{"formula": "2H-MoTe2", "case": "under 1 GPa pressure", "xc": "r²SCAN+rVV10", "lowest optical phonon at the zone centre (negative if imaginary) [cm⁻¹]": 27.25, "mean lattice thermal conductivity at 300 K [W/(m K)]": 18.77, "lattice thermal conductivity across the c axis at 300 K [W/(m K)]": 26.27, "lattice thermal conductivity along the c axis at 300 K [W/(m K)]": 3.778, "mean lattice thermal conductivity at 300 K with a single isotope of each element [W/(m K)]": 20.18, "measured": "MoTe2 (P63/mmc) at ambient pressure: thermal conductivity = 19 W/(m K) (single crystal, in the basal plane, 300 K, beam-offset TDTR), thermal conductivity = 2.5 W/(m K) (single crystal, along c, 300 K, TDTR)"}